Benchmark for YbMo6S8 (R-3)

Volume
- calculated, r²SCAN: 18.35 Å³/atom
- expt.: 18.36 Å³/atom (diffraction)